BaNdSn2S6 (Pmc21): theory against experiment

Volume
- expt.: 23.46 Å³/atom (153 K, diffraction)
- calculated, r2SCAN meta-GGA: 24.44 Å³/atom